[r2SCANh] Cu₃AsSe₂S₂ (C2): net magnetization = 0.0 μB per atom
[HSE06] NdOsCl (P3̄m1) (remark: 4f levels left out): calculated E_gap = 0.0 eV
[r2SCAN] Ti₂Co₃Sn₂ (R3m): shear modulus μ = 73 GPa, elastic modulus = 188 GPa
[GW (G0W0 from r2SCAN)] wurtzite lithium chloride, start: r²SCAN: calculated E_gap = 9.4 eV [expt.: LiCl (rock-salt, Fm-3m): band gap = 9.5 eV (approximate)]
[r2SCAN] ZrGa2-type TiAl₂: volume = 16 A^3/atom [expt.: volume = 16.09 Å³/atom (diffraction)]
[AMSET (on r2SCAN's bands)] Ge4Se3S (P-1), light: sun, lifetime: 1, gap: HSE06, bands: semilocal, electron mobility: 140, shift: 0.24 (remark: with an input set by hand): hole drift mobility in the PV cell = 31.0 cm2/V·s
[r2SCAN] YFe3Al9 (C2/m): bulk modulus B0 = 111 GPa
[r2SCAN] LaIr₃Ge₂(0001) surface (P6/mmm) (remark: perhaps lowered by a distortion): surface energy σ = 1.6 J/m^2
[r2SCAN+rVV10] CdGe₂O₅ (P1̄): volume = 11 A^3/atom
[r2SCAN+rVV10] Sr3Cu2Sc2O5S2 (I4/mmm): theoretical density = 4.89 g/cm3, atomisation energy per atom = 5.77 eV/atom
[r2SCAN+rVV10] spinel tricobalt tetraselenide (Fd3̄m): E_f = -0.3 eV/atom [expt.: Co0.75Se (alloy, γ): formation enthalpy = -71.4 kJ/mol (873 K result recalculated to 298 K with estimated heat capacity, isopiestic vapour pressure)]
[r2SCAN] Ta3Nb2B6 (Cmmm), (111) surface: work function φ = 4.3 eV
[r2SCAN+U] SrPbMnS₄ (Fdd2): shear modulus μ = 18 GPa, elastic modulus = 46 GPa
[HSE06] CuAl2AsSe2 (I-4m2): calculated E_gap = 1.9 eV
[r2SCAN] Mn₂Fe (I4/mmm): shear modulus μ = 40 GPa, elastic modulus = 106 GPa
[r2SCAN] Al2Se3 (R-3c): E_f = -0.9 eV/atom [expt.: Al2Se3 (phase not stated): formation enthalpy = -135 kcal/mol (298 K)]
[PBEsol] Heusler MgNi₂In (Fm3̄m): net magnetization = 0.0 μB per atom
[AFQMC on cohesion (with the RPA's size correction)] ScB3O6 (C2): cohesive energy from auxiliary-field quantum Monte Carlo = 6.75 eV/atom, fraction of the cohesive energy due to electron correlation = 26 %
[r2SCAN] Mg₂RuH₆ (Fm3̄m): bulk modulus B0 = 81 GPa
[r2SCAN+rVV10] MgAlO(PO₄) (P2₁/c): bulk modulus B0 = 91 GPa
[AFQMC on cohesion (with the RPA's size correction)] MgAl2Te4 (I-4): cohesive energy from auxiliary-field quantum Monte Carlo = 3.349 eV/atom, fraction of the cohesive energy due to electron correlation = 40 %
[r2SCAN] MnFe₃Si₄(101̄1) surface (R3): surface energy σ = 1.9 J/m^2
[r2SCAN] magnesium thioaluminate(211) surface (I4̄) (remark: may be polar): surface energy σ = 0.8 J/m^2
[r2SCAN] Ho3AlC3 (Pmma): bulk modulus B0 = 92 GPa